Computed values

LDA run on trigonal Sn4Ru6Pd (space group P3m1), pressurized to 6 GPa finished: mean density of states in a window of roughly ±0.4 eV centred on EF = 0.979 states/eV per atom, largest atomic spin magnetic moment = 0.000 Bohr magnetons
HSE06 run on Zn5Te2SSe2 (space group P1), P1 order with 39% unlike pairs finished: computed band gap Eg = 2.03 eV
r²SCAN run on LaTeSe2O (space group P4/nmm), +2.25% biaxial strain in the (001) plane, other dimensions held finished: mean distance to the closest neighbouring atom = 2.595 Å, minimum first-shell coordination distance d_min of Se = 2.554 Å, largest Se–ligand distance in the first coordination shell = 3.270 Å
PBEsol+DMFT run on Nb4GaTe8 (space group F-43m) finished: maximum PM-phase persistent d-shell moment = 0.285 Bohr magnetons, maximum instantaneous local moment of a d shell = 1.778 Bohr magnetons, quasiparticle mass enhancement = 1.217
rMS-RPBEl run on ScMnIr4 (space group F-43m) (remark: not the ground state) finished: average volume per atom = 16.2 Å³ per atom
r2SCANh run on monoclinic GaAl3In6P10 (space group Pm), biaxially strained by -4.5% in the (100) plane finished: computed minimum vertical band gap = 1.819 eV
HSE12 run on AgInSe2 (space group R3m), Pm order with 50% unlike pairs finished: mean density of states in a window of roughly ±0.4 eV centred on EF = 0.064 states/eV per atom
HSE06+BSE run on fcc Ar (space group Fm-3m) (remark: doubtful: the result may owe much to the strain of another method's geometry) finished: exciton binding energy (lowest direct state) = 2.458 eV, energy of the lowest optically active exciton = 7.740 eV, refractive index at λ = 589 nm from the Bethe–Salpeter equation = 1.397; vs experiment: exciton binding energy 2.1 eV (solid, single crystal, n=1 Frenkel exciton), refractive index 1.291 (solid, at 589 nm, 20 K)
r2SCAN+SOC run on orthorhombic Mg2Ge2P3As (space group Amm2), P1 configuration, 50% heteroatomic pairs finished: mean density of states in a window of roughly ±0.4 eV centred on EF = 0.172 states/eV per atom
PBEsol run on monoclinic K4RbCsI6 (space group C2/m) finished: average volume per atom = 46.0 Å³ per atom
r²SCAN run on monoclinic TiHf5C2N4 (space group C2/m), biaxially strained by +1.5% in the (001) plane finished: length of lattice vector a = 16.77 Å, b = 3.237 Å, c-axis length = 5.517 Å, crystal density = 12.01 g/cm3, mean distance to the closest neighbouring atom = 2.243 Å, minimum first-shell coordination distance d_min of C = 2.218 Å
r²SCAN run on InSb (space group Cmcm) finished: mean density of states in a window of roughly ±0.4 eV centred on EF = 0.377 states/eV per atom
r²SCAN run on orthorhombic InV5C2 (space group Immm), at the lattice parameters of V5AlC2 finished: mean distance to the closest neighbouring atom = 2.152 Å, In-site bond length averaged over the 12 nearest neighbours = 2.766 Å
PET-MAD-S 1.6 (machine-learned potential) run on monoclinic LuYSrF8 (space group C2/m) finished: G_VRH = 34.46 GPa, Young's modulus E in the Hill approximation = 91.74 GPa, maximum phonon frequency at Γ (simulation cell) = 494.5 1/cm, isotropic Poisson ratio (VRH) = 0.331, vL (polycrystal) = 4.815 km/s, transverse sound velocity vt of the polycrystalline aggregate = 2.418 km/s
PBEsol run on LiZrIrSn (space group F-43m) (remark: without LO-TO splitting) finished: highest-frequency Γ mode without LO–TO splitting = 384 1/cm
SOGGA run on C4H8N10O8 (space group P-1), at 2 GPa (remark: doubtful) finished: electron band mass = 4.51 m0
WC run on monoclinic Ge6Se5Te (space group C2/m), pressurized to 1 GPa finished: average volume per atom = 22.8 Å³ per atom
r²SCAN run on hexagonal Pd2Si (space group P63/mmc) finished: length of lattice vector a = 4.164 Å, c-axis length = 5.654 Å, crystal density = 9.423 g/cm3, mean distance to the closest neighbouring atom = 2.532 Å, minimum first-shell coordination distance d_min of Pd = 2.404 Å, largest Pd–ligand distance in the first coordination shell = 2.827 Å; vs experiment: Pd2Si (hexagonal, large cell, P-62m): density 9.46 g/cm³
HSE06 run on rhombohedral TiAl2MnO6 (space group R3), biaxially strained by -0.5% in the (0001) plane (remark: not the ground state) finished: average volume per atom = 9.4 Å³ per atom
PBEsol run on Be3HgZn3Se7 (space group R3m) finished: E_f = -0.59 eV atom⁻¹
MS-B86bl run on tetragonal Y2AsP (space group P4/mmm) finished: E_f = -1.67 eV atom⁻¹
SevenNet-0 (machine-learned potential) run on tetragonal Ir3NbV2 (space group P4/mmm) finished: bulk elastic modulus = 255 GPa
r²SCAN run on PtCoNi (space group P3m1) finished: average volume per atom = 12.6 Å³ per atom
r²SCAN run on Sr2Ca2AsBiO (space group I4mm), -1.5% biaxial strain in the (110) plane finished: perpendicular strain ε⊥ along the (110) normal = 0.563 %
r²SCAN run on monoclinic NbTl2Br6 (space group C2/m) finished: length of lattice vector a = 12.67 Å, b = 7.395 Å, c-axis length = 7.575 Å, crystal density = 5.684 g/cm3, mean distance to the closest neighbouring atom = 2.748 Å, lattice angle β of the conventional cell = 126.1 °
HSE06 run on PtBiSe (space group Pmn21) finished: computed band gap Eg = 0.00 eV; vs experiment: PtBiSe (pyrite type): band gap 0 eV (a metal, no gap)
AM05 run on trigonal Al3Ni2 (space group P-3m1), at the lattice parameters of Rh2Al3 finished: mean density of states in a window of roughly ±0.2 eV centred on EF = 0.284 states/eV per atom
vdW-DF run on hexagonal CrCuS2 (space group P63/mmc) finished: hole eff. mass (directional harmonic avg.) = 1.370 m0, largest atomic spin magnetic moment = 2.807 Bohr magnetons; vs experiment: CrCuS2 (R3m): ordered moment 2.37 μB (for Cr, by neutron diffraction)
optB88-vdW run on tetragonal In2Cu9Ge (space group P4/mmm), biaxially strained by +1% in the (110) plane finished: mean density of states in a window of roughly ±0.4 eV centred on EF = 0.307 states/eV per atom
rMS-RPBEl run on Na2CaBr4 (space group I4/mmm) finished: E_f = -1.68 eV atom⁻¹
MACE-MPA-0+D3(BJ) (machine-learned potential) run on hexagonal Al3B5N8 (space group P-6m2), pressurized to 2 GPa finished: average volume per atom = 10.7 Å³ per atom
HSE06+D3 run on Hf2TiS4Se2 (space group Cm), -0.5% biaxial strain in the (001) plane finished: length of lattice vector a = 18.51 Å, b = 3.571 Å, c-axis length = 6.105 Å, crystal density = 5.688 g/cm3, mean distance to the closest neighbouring atom = 2.491 Å, minimum first-shell coordination distance d_min of Ti = 2.428 Å